WMoTe4 (P-6m2) / GW (G₀W₀@LDA) / calculated smallest direct gap 1.290 eV
NbHf$_2$ (#164) / PET-OMat-S (machine-learned potential) / lowest optical phonon at the zone centre (negative if imaginary) -68.03 cm⁻¹
MoWS$_3$Se (#8), (100)-plane biaxial strain: -0.75% / GFN1-xTB (tight binding) (remark: doubtful: it relaxed to a cell whose proportions differ from the given one's by over 8%) / volume 17.4 Å³/atom
TaNb3Co8 (R3m), +2% biaxial strain in the (0001) plane / PET-OMat-S (machine-learned potential) / energy relative to the unstrained cell 12.19 meV/atom / mean in-plane stress, positive in tension 7.493 GPa
NaCl-type CuO / SevenNet-l3i5 (machine-learned potential) / volume 9.5 Å³/atom [expt.: CuO (C2/c): volume = 10.13 Å³/atom (diffraction)]
Cu3Au-type Pt$_3$Mn / PBEsol / density of states within about 0.2 eV of the Fermi level 0.812 states/eV per atom / mean Fermi velocity 4.068 10⁵ m/s / spin polarisation near the Fermi level 29.26 % / largest spin moment on one atom 3.686 μB [expt.: ordered moment = 3.6 μB (Cu3Au type, for Mn, 77 K, atomically ordered)]
ordered Cd$_{0.25}$Zn$_{0.75}$O (#156), uniaxially strained by +1.5% along [0001] / PBEsol / lowest optical phonon at the zone centre (negative if imaginary) 44.61 cm⁻¹
Sn$_2$Ag (#139) / PBEsol / density of states within about 0.2 eV of the Fermi level 0.389 states/eV per atom / mean Fermi velocity 9.800 10⁵ m/s
MoWS$_2$Se$_2$ (#6) / PBE+D3(BJ) / lattice constant a 5.561 Å / lattice constant b 3.214 Å / lattice constant c 12.46 Å / density 7.482 g/cm³ / mean distance to the nearest neighbour 2.443 Å / β of the conventional cell 90.45 °
ordered Zr$_{0.5}$Hf$_{0.5}$O$_2$ (#123) / LDA (remark: doubtful) / hole mass (harmonic mean over directions) 0.701 m_e
Zr$_2$HfS$_6$ (#71) / MACE-MPA-0 (machine-learned potential) / lowest optical phonon at the zone centre (negative if imaginary) 11.38 cm⁻¹
Ni$_3$CoSi$_8$ (#12) / LDA / density of states within about 0.4 eV of the Fermi level 0.196 states/eV per atom
Ge2STe (Cm), -2.4% uniaxial strain along [100] / rev-vdW-DF2 (remark: doubtful) / electron effective mass 0.18 m_e
cubic TiPbO$_3$ (#221) / HSEsol / calculated band gap 2.66 eV
Cu$_2$Nb (#227) / PBEsol / density of states within about 0.2 eV of the Fermi level 1.529 states/eV per atom
Ta2TiVB4 (P2/m) / PBE / density of states within about 0.2 eV of the Fermi level 0.266 states/eV per atom